Simulation summary

When bulk In0.5Ga0.5Sb (alloy, F-43m) is measured, the band gap is 0.34 eV. When the chalcopyrite In$_{0.5}$Ga$_{0.5}$Sb(110) surface (thickness t = 6.7 Å) is calculated with HSE, the calculated E$_{g}$^dir is 1.006 eV.
Experimentally, MgGeN2 (Pna21) has a band gap of 4.28 eV (film, optical transmittance). When the magnesium germanium nitride(110) surface (space group #122) (thickness t = 5.0 Å) is calculated with LDA, the calculated E$_{g}$^dir is 1.568 eV.
When the barium zincate(100) surface (space group #62) (thickness t = 6.0 Å) is calculated with HSE, the calculated E$_{g}$^dir is 2.872 eV.
We ran r²SCAN on the Al3 As1 Ga2 P4(010) surface (space group #44) (thickness t = 5.8 Å) and found that its calculated E$_{g}$^dir is 0.817 eV.
When the Ag1 Bi2 F1 S3(010) surface (space group #11) (thickness t = 9.8 Å) is calculated with GGA-PBEsol, the calculated E$_{g}$^dir is 1.092 eV.
When a (110) film of Na2LiCoH6 (about 7 Å thick) is calculated with mTASK, the calculated E$_{g}$^dir is 3.113 eV.
Experiment gives CuC4NH3I (P-1) a band gap of 2.28 eV (powder, diffuse reflectance). When CuC$_{4}$NH$_{3}$I (space group #2) is calculated with rev-vdW-DF2, the calculated E$_{g}$^dir is 0.802 eV.
We ran LDA on F1 K1 Se2 Zr1 (space group #11) and found that its calculated E$_{g}$^dir is 1.089 eV.
We ran LDA on Ag2 Se3 Si1 (space group #36) and found that its calculated E$_{g}$^dir is 0.654 eV.
When Ag1 F4 La1 (space group #123) is calculated with HISS, the calculated E$_{g}$^dir is 5.853 eV.
When the O6 Rh2 W1(001) surface (space group #136) (thickness t = 4.5 Å) is calculated with r²SCAN (remark: doubtful: the gap is so narrow that the bands may be crossed or inverted), the calculated E$_{g}$^dir is 0.099 eV.
We ran PBEsol+D3 on the As4 Ga4 In1 P1(010) surface (space group #44) (thickness t = 6.0 Å) and found that its calculated E$_{g}$^dir is 0.681 eV.
We ran HSE on Ir1 K1 Se2 (space group #166) and found that its calculated E$_{g}$^dir is 2.139 eV and its orientationally averaged effective hole mass (harmonic average) is 0.892 m_0.
When the Cs1 La2 O4 Rb1(11-20) surface (space group #187) (thickness t = 7.4 Å) is calculated with r²SCAN+D4, the calculated E$_{g}$^dir is 2.295 eV.
When the (10-10) surface of Ca2Pd (space group P-62m) (6.8 Å film) is calculated with r²SCAN+SOC (remark: doubtful: the gap is so narrow that the bands may be crossed or inverted), the calculated E$_{g}$^dir is 0.081 eV.
We ran r²SCAN+rVV10 on the ordered Mg$_{0.5}$Cd$_{0.5}$O(100) surface (space group #59) (thickness t = 9.4 Å) and found that its calculated E$_{g}$^dir is 0.698 eV.
We ran HSE on the Cs1 Lu1 Te2(11-20) surface (space group #166) (thickness t = 6.6 Å) and found that its calculated E$_{g}$^dir is 1.961 eV.
When the In1 K1 O2(11-20) surface (space group #194) (thickness t = 5.0 Å) is calculated with HSE, the calculated E$_{g}$^dir is 3.217 eV.
When Sb1 Sc1 Se1 Te2 (space group #12) is calculated with HSE06+D3, the calculated E$_{g}$^dir is 1.454 eV and the orientationally averaged effective hole mass (harmonic average) is 0.397 m_0.
When the (010) surface of RbCaBrI2 (space group P21/m) (9.2 Å film) is calculated with HSE, the calculated E$_{g}$^dir is 4.597 eV.
When Na2 O6 Te1 Zr1 (space group #148) is calculated with HSE, the calculated E$_{g}$^dir is 4.839 eV.
We ran HISS on a (100) film of Li5CuO4 (about 10 Å thick (on the ordered crystal's own axes), with Na for the outermost Li) and found that its calculated E$_{g}$^dir is 2.671 eV.
We ran GGA-PBEsol on the (100) surface of Ba4SbBiO (space group I4mm) (5.2 Å film) and found that its calculated E$_{g}$^dir is 0.746 eV.
When the B2 Ga1 P3(100) surface (space group #44) (thickness t = 10.1 Å) is calculated with HSE, the calculated E$_{g}$^dir is 1.671 eV.
We ran GW (G₀W₀@r²SCAN) on Hf2S3Se (space group Pm) and found that its calculated E$_{g}$^dir is 1.847 eV.
When the Ba1 Pd1 S2(110) surface (space group #63) (thickness t = 17.0 Å) is calculated with r²SCAN, the calculated E$_{g}$^dir is 0.522 eV.
When the As1 Au2 P1 Sr2(11-20) surface (space group #187) (thickness t = 8.8 Å) is calculated with TASK, the calculated E$_{g}$^dir is 1.132 eV.
We ran HSE on Al1 As1 In4 Sb4 (space group #44) and found that its calculated E$_{g}$^dir is 0.502 eV.
When the Al3 As3 In1 Sb1(010) surface (space group #8) (thickness t = 8.3 Å) is calculated with r²SCAN+D3(BJ), the calculated E$_{g}$^dir is 1.689 eV.
We ran r²SCAN on the Cl6 La1 Na3(11-20) surface (space group #148) (thickness t = 10.5 Å) and found that its calculated E$_{g}$^dir is 4.208 eV.
Experimentally, Bi2 Se2 Te1 (alloy, R-3m) has a band gap of 0.25 eV (ARPES at 10-80 K). When Bi2 Se2 Te1 (space group #160) is calculated with rVV10, the calculated E$_{g}$^dir is 0.194 eV.
We ran HSE on the Al2 O6 W1(11-20) surface (space group #162) (thickness t = 9.5 Å) and found that its calculated E$_{g}$^dir is 4.108 eV.